Measurements on undoped BaMgF4 (Cmc21) find an optical gap of 9.5 eV (absorption onset from transmission and excitation spectra). N12-SX gives Cl substituting for F (site 3 of 4) in BaMgF4 (Cmc21) (12.5% Cl) a calculated widest gap near the Fermi level of 7.473 eV and a calculated gap between filled and empty levels of 7.473 eV.

r2SCAN+rVV10 gives Cs2GeF2Cl4 (I4/mmm) a calculated widest gap near the Fermi level of 3.441 eV and a calculated gap between filled and empty levels of 3.441 eV.

r2SCAN+D3(BJ) gives a neutral yttrium antisite on the indium site (site 1 of 2) in trigonal In2 N6 Sc3 Y1 (P3m1, No. 156) (48-atom cell) a calculated widest gap near the Fermi level of 0.939 eV and a calculated gap between filled and empty levels of 0.939 eV.

mBEEF predicts that triclinic Cd2 Se1 Te5 Zn4 (P1, No. 1) has a calculated widest gap near the Fermi level of 1.045 eV and a calculated gap between filled and empty levels of 1.045 eV.

HSE06 predicts that monoclinic Al3 Ga1 In2 N6 (Pm, No. 6) has a calculated widest gap near the Fermi level of 2.542 eV and a calculated gap between filled and empty levels of 2.542 eV.

HSE06 gives a neutral selenium antisite on the tin site (site 2 of 2) in rhombohedral Cd1 Se4 Sn3 (R-3m, No. 166) (32-atom cell) a calculated widest gap near the Fermi level of 0.248 eV and a calculated gap between filled and empty levels of 0.248 eV.

HSE06+D3 predicts that selenium substituting for bromine in monoclinic C2NH8Br (P21/m, No. 11) (1 in 4) has a calculated widest gap near the Fermi level of 3.398 eV, a calculated gap between filled and empty levels of 1.722 eV, a net spin moment of the cell of 1 μB and a largest spin moment on one atom of 0.527 μB.

HSE06 predicts that orthorhombic Mg1 O4 Y2 (Imma, No. 74) has a calculated widest gap near the Fermi level of 5.212 eV and a calculated gap between filled and empty levels of 5.212 eV.

In the lab, MgTi2O5 (Cmcm) shows a band gap of 3.6 eV (298 K). HISS gives karrooite (magnesium dititanate) a calculated widest gap near the Fermi level of 5.402 eV and a calculated gap between filled and empty levels of 5.402 eV.

AM05 gives Pb8S5Se3 (P2/m) a calculated widest gap near the Fermi level of 0.354 eV and a calculated gap between filled and empty levels of 0.354 eV.

In experiments on undoped Zn2SiO4 (willemite, R-3), the band gap is 5.4 eV. r2SCAN predicts that cobalt substituting for zinc (site 2 of 3) in wadsleyite-type zinc silicate (1 in 8) has a calculated widest gap near the Fermi level of 1.628 eV and a calculated gap between filled and empty levels of 1.628 eV.

r2SCAN gives vanadium substituting for chromium (site 1 of 3) in triclinic Cr5 Se8 Tl1 (P-1, No. 2) (1 in 10) a calculated widest gap near the Fermi level of 0.443 eV and a calculated gap between filled and empty levels of 0.443 eV.

HSE06 gives Lu substituting for Y (site 2 of 2) in Y3Sc2Al2N7 (R-3m) (1 in 9) (remark: doubtful: the cell isn't fully relaxed) a calculated widest gap near the Fermi level of 1.103 eV and a calculated gap between filled and empty levels of 1.103 eV.

HSE06 predicts that bromine substituting for selenium (site 2 of 6) in monoclinic As3 Bi1 Se6 (P21/m, No. 11) (1 in 24) has a calculated widest gap near the Fermi level of 0.774 eV and a calculated gap between filled and empty levels of 0.000 eV.

In experiments on Mn3 O6 W1 (R3), the ordered moment is 4.4 μB (Ni3TeO6-type, for Mn, 5 K, neutron powder diffraction). HISS predicts that rhombohedral Mn3 O6 W1 (R3, No. 146) has a calculated widest gap near the Fermi level of 3.553 eV, a calculated gap between filled and empty levels of 3.553 eV and a largest spin moment on one atom of 4.389 μB.

HSE06 predicts that chlorine substituting for oxygen (2-fold site) in orthorhombic Cd1 Na1 O4 V1 (Cmcm, No. 63) (1 in 16) has a calculated widest gap near the Fermi level of 2.783 eV, a calculated gap between filled and empty levels of 2.783 eV and a net spin moment of the cell of 1 μB.

HSE06 gives phosphorus substituting for sulfur (next to 3 Hg and 1 Zn) in trigonal ordered Hg0.25Zn0.75S0.75Te0.25 (P3m1, No. 156) (1 in 12) a calculated widest gap near the Fermi level of 0.970 eV and a calculated gap between filled and empty levels of 0.000 eV.

PBEsol gives manganese substituting for vanadium in orthorhombic Mg1 O3 V1 (Cmcm, No. 63) (1 in 8) (remark: doubtful: the result may have an error that comes from the set-up or the analysis) a calculated widest gap near the Fermi level of 0.558 eV.

As measured, undoped SrTiO3 (cubic perovskite, Pm-3m) has a band gap of 3.1 eV. r2SCAN predicts that nitrogen substituting for oxygen (5-fold site) in orthorhombic strontium titanate (Imma, No. 74) (16.7% N) has a calculated widest gap near the Fermi level of 0.753 eV and a calculated gap between filled and empty levels of 0.000 eV.

In the lab, undoped Bi4 Ge1 Te7 (P-3m1) shows a band gap of 0.21 eV (powder, temperature dependence of resistivity in the intrinsic region). DD-RSH-CAM gives sulfur substituting for tellurium (site 2 of 4) in trigonal Bi4 Ge1 Te7 (P-3m1, No. 164) (1 in 21) a calculated widest gap near the Fermi level of 0.731 eV and a calculated gap between filled and empty levels of 0.731 eV.

TASK predicts that trigonal ordered Mg0.25Zn0.75S0.625Se0.375 (P3m1, No. 156) has a calculated widest gap near the Fermi level of 3.134 eV and a calculated gap between filled and empty levels of 3.134 eV.

HSE06 gives the neutral rubidium vacancy in tetragonal ordered Cs0.5Rb0.5MgBi (P4mm, No. 99) (24-atom cell) a calculated widest gap near the Fermi level of 0.967 eV and a calculated gap between filled and empty levels of 0.000 eV.

GW (G₀W₀@r2SCAN) predicts that the neutral hydrogen vacancy (6-fold site) in tetragonal Cs2 H4 Mg1 (I4/mmm, No. 139) (63-atom cell) has a calculated widest gap near the Fermi level of 2.609 eV and a calculated gap between filled and empty levels of 1.869 eV.

M08-SO gives tin substituting for phosphorus (site 2 of 2) in monoclinic Al7 As3 P4 (C2, No. 5) (1 in 8) (remark: doubtful: a hybrid seldom loses a moment, so this one has probably kept a false state from its start) a calculated widest gap near the Fermi level of 1.331 eV, a calculated gap between filled and empty levels of 0.000 eV, a net spin moment of the cell of 0.000 μB and a largest spin moment on one atom of 0.005 μB.

r2SCAN gives phosphorus substituting for antimony (site 1 of 3) in monoclinic Al1 Ga2 Sb3 (Cc, No. 9) (5.56% P) a calculated widest gap near the Fermi level of 0.784 eV and a calculated gap between filled and empty levels of 0.784 eV.

r2SCAN gives Ni substituting for Cu in Cu2ZnSiS2Se2 (C2) (1 in 8) a calculated widest gap near the Fermi level of 0.434 eV and a calculated gap between filled and empty levels of 0.161 eV.

DD-r2SCANH gives cubic Al1 Fe1 Ru1 Ta1 (F-43m, No. 216) a calculated widest gap near the Fermi level of 0.714 eV and a calculated gap between filled and empty levels of 0.714 eV.

DD-r2SCANH predicts that a neutral Ne interstitial in CsKNa2Te2 (P4mm) (24-atom cell) has a calculated widest gap near the Fermi level of 3.542 eV and a calculated gap between filled and empty levels of 3.542 eV.

r2SCAN gives the neutral fluorine vacancy (next to 1 Cs and 5 Rb) in monoclinic ordered Cs0.2Rb0.8F (C2/m, No. 12) (30-atom cell) a calculated widest gap near the Fermi level of 5.088 eV and a calculated gap between filled and empty levels of 0.552 eV.

B1WC predicts that monoclinic ordered Sc0.25In0.5Al0.25N (P2/m, No. 10) has a calculated widest gap near the Fermi level of 2.029 eV and a calculated gap between filled and empty levels of 2.029 eV.

HSE06 predicts that the neutral arsenic vacancy (site 4 of 4) in rhombohedral ordered Ga0.4Al0.6P0.2As0.8 (R3m, No. 160) (70-atom cell) has a calculated widest gap near the Fermi level of 0.894 eV, a calculated gap between filled and empty levels of 0.573 eV, a net spin moment of the cell of 1 μB and a largest spin moment on one atom of 0.204 μB.

GW (G₀W₀@r2SCAN) predicts that brownmillerite-type Sr2In2O5 has a calculated widest gap near the Fermi level of 2.106 eV and a calculated gap between filled and empty levels of 2.106 eV.